Computed values

crystal  space group  system  functional  remark  result  measured
orthorhombic Pb4Pt  Ccce  -  rev-vdW-DF2  -  volume per atom 29 Å³/atom  Pb4Pt (P4/nbm): volume = 26.55 Å³/atom (diffraction)
orthorhombic TiK2O3  Immm  -  PBE+U  doubtful  hole effective mass (harmonic mean over directions) 1.250 m0  -
Mo2SSe3  -  sheet, +0.75% biaxial strain in its plane  rSCAN  -  conduction-band effective mass 0.48 m0  -
cubic AuCo3  Pm-3m  +4.5% [111] uniaxial strain  DFT-r2SCAN  -  total magnetic moment per atom 1.4 μB/atom  -
Y2WO6  Ccce  -  DFT-PBEsol  -  volume per atom 13 Å³/atom  Y2WO6 (P212121): volume = 13.01 Å³/atom (diffraction)
monoclinic Zn5HgTe6  Cm  -  DFT-r2SCAN  -  conduction-band effective mass 0.09 m0  -
LiPb2LaTi4O12  I4/mmm  -  DFT-PBE  -  theoretical energy band gap 2.0 eV  -
L12 AgPt3  Pm-3m  -  DFT-PBEsol  -  Poisson's ratio from the Hill-averaged bulk and shear moduli 0.359; polycrystalline longitudinal elastic wave velocity vl 4.259 km s⁻¹; S-wave velocity of the polycrystalline material 1.995 km s⁻¹; Debye temperature ΘD from the average sound velocity 269.6 K  -
In2AlAs2Sb  Imm2  -2% uniaxial strain along [001]  PBE+D3  -  volume per atom 29 Å³/atom  -
trigonal ordered GaTe0.5Se0.5  P3m1  -  DFT-r2SCAN  -  conduction-band effective mass 0.14 m0  -
C3Si  P3m1  +1.2% shear strain between [0001] and [1-100]  HSE06@PBE  -  theoretical energy band gap 2.1 eV  -
CaF2-type In2Pt  -  in the PtSn2 lattice  MACE-MPA-0 (machine-learned potential)  -  lowest zone-centre optic mode frequency (negative when imaginary) 113.2 cm^-1  -
MnBr2  C2/m  -0.8% biaxial strain in the (001) plane  DFT (LDA)  -  total magnetic moment per atom 0.0 μB/atom  -
cubic CoRh  Fd-3m  -  DFT (LDA)  -  formation energy per atom 0.1 eV per atom  -
hexagonal LiS  P-62m  -  PW91  -  volume per atom 17 Å³/atom  -
rhombohedral GaInO3  R-3  +3.6% (0001) biaxial strain  DFT-PBE  -  a-axis lattice constant 5.496 Å; c lattice constant 13.91 Å; mass per unit volume 6.365 g/cm³; nearest-neighbor distance averaged over all atoms 2.054 Å; shortest In–neighbor distance in the first coordination shell 2.171 Å; d_max from In to its first coordination shell 2.326 Å  -
monoclinic ordered Si0.5Ge0.5  C2/c  external pressure of 2 GPa  GFN1-xTB (tight binding)  doubtful: the gap is so narrow that the bands may be inverted  hole effective mass (harmonic mean over directions) 0.184 m0  -
orthorhombic ordered Sc0.4In0.2Al0.4N  Imm2  Imm2-ordered, unlike-pair fraction 37%  DFT-PBE  -  theoretical energy band gap 1.3 eV  -
β-Si3N4  P63/m  -  PW91  -  theoretical energy band gap 4.1 eV  Si3N4 (amorphous): band gap = 5.0 eV (stoichiometric)
orthorhombic CSiO4  C222_1  -  DFT-PBEsol  -  theoretical energy band gap 6.5 eV  -
rhombohedral ordered Cd0.5Hg0.5S  R3m  -  DFT (LDA)  -  volume per atom 25 Å³/atom  -
monoclinic ordered Ga0.5In0.5As0.25Sb0.75  Pm  -1% (100) biaxial strain  PET-OMat-S+D3(BJ) (machine-learned potential)  -  volume per atom 30 Å³/atom  -
rhombohedral ordered Ge2Sn0.5Si0.5N4  R3m  +1% (0001) biaxial strain  PET-OMat-S+D3(BJ) (machine-learned potential)  -  E_strained − E_unstrained 3.442 meV per atom; ⟨σ∥⟩ (tension positive) 5.278 GPa  -
NiAl  R-3m  +4.5% biaxial strain in the (0001) plane  DFT-PBEsol  -  density of states within about 0.2 eV of the Fermi energy 0.392 states/eV per atom; Fermi-surface average of vF 6.638 10⁵ m/s; E_strained − E_unstrained 39.47 meV per atom; ⟨σ∥⟩ (tension positive) 10.51 GPa  -